First-principles data

## KNaCdSnS4 in I-4
HSE06 results
remark: without LO-TO splitting
highest Γ-point phonon frequency: 360 cm-1

## FeIr2Al3 in P4/mmm
HSE06 results
min. optical phonon freq. at Γ (imag. as negative): 101.6 cm-1

## Ba2LaTaS6 in R-3
PBEsol results
min. optical phonon freq. at Γ (imag. as negative): 48.10 cm-1

## phosphorus(III) oxide (P2O3) in R3m
HSE06+D3 results
calculated band-gap energy: 5.4 eV

## ordered GaTe0.5S0.5 in R3m, at 2 gigapascals
PET-OMat-S+D3(BJ) (machine-learned potential) results
volume: 24 Å3/atom

## Li3Nb3Fe2OsSn3 in Imm2
LAK results
enthalpy of mixing ΔH_mix from the F-43m end members LiNbFeSn and LiNbOsSn: 5.881 meV/atom

## hafnium(IV) oxide (HfO2) in Pca2_1, shear strain of +1.2% between the [100] and [010] directions
HSEsol results
calculated direct band gap: 6.137 eV
experimental value: unstrained HfO2 (monoclinic, P21/c): smallest direct gap = 5.61 eV (powder, 300 K, diffuse reflectance)

## elemental fluorine (F) in Fmmm, at 2 gigapascals
HSE06+D3 results
remark: doubtful: two programs disagree under rVV10
calculated direct band gap: 5.627 eV

## 2-MnP4 in P-1, +2% biaxial strain in the (010) plane
LDA results
calculated band-gap energy: 0.4 eV
experimental value: unstrained MnP4 (monoclinic 8-layer (8L), C2/c): band gap = 0.28 eV (single crystal, thermal gap, twice the resistivity activation energy, resistivity vs temperature)

## Ta3Al2Si4 in C2, on the lattice of Mo3Al2Si4
r²SCAN results
calculated band-gap energy: 0.0 eV

## SbTe5 in P2/m, +1% biaxial strain in the (001) plane
HSE06 results
calculated band-gap energy: 0.0 eV

## FeIr7 in Fm-3m
r²SCAN results
remark: not the ground state
min. optical phonon freq. at Γ (imag. as negative): 91.35 cm-1

## aluminium nitride (AlN) in R3m, uniaxial strain ε = +1.6% along [0001]
PBEsol+D3(BJ) results
volume: 10 Å3/atom
experimental value: unstrained AlN (P63mc): volume = 10.43 Å³/atom (diffraction)

## YPt in Cmcm
HSE06 results
calculated band-gap energy: 0.0 eV

## SrCdOTe in P6_3mc
r2SCAN+D3(BJ)-ATM results
hole effective mass mh* harmonically averaged over directions: 0.356 m0

## chalcostibite copper antimony disulphide, under biaxial strain of -2.4% in the (100) plane
HSE06 results
calculated direct band gap: 1.821 eV
experimental value: unstrained CuSbS2 (Pnma): smallest direct gap = 1.6 eV (300 K, optical absorption)

## CuSiAsO in R3m
HSE06 results
calculated direct band gap: 1.633 eV
hole effective mass mh* harmonically averaged over directions: 0.327 m0

## Li2MgTiSe4 in P2/m, using the Li2MgZrSe4 cell parameters
r²SCAN results
min. optical phonon freq. at Γ (imag. as negative): -130.3 cm-1

## Cd2Zr3O8 in C2/m, uniaxial strain ε = -0.8% along [001]
r²SCAN results
longest center-to-vertex distance in the O coordination polyhedron: 2.369 Å
mean transverse normal strain: 0.253 %

## Ru2W2CN in I-4m2
r²SCAN results
volume: 12 Å3/atom

## Sr2CaPd3Si6 in C2/m
AM05 results
DOS within ~0.4 eV of EF: 0.309 states/eV per atom

## ordered Zn0.5Hg0.5Se in P3m1
SevenNet-l3i5+D3(BJ) (machine-learned potential) results
volume: 26 Å3/atom

## Pt2P3N in P2_1, uniaxial strain ε = -3% along [010]
r²SCAN results
longest center-to-vertex distance in the Pt coordination polyhedron: 2.434 Å
mean transverse normal strain: 0.667 %

## V2NbMoC3 in R3m
vdW-DF-cx results
volume: 11 Å3/atom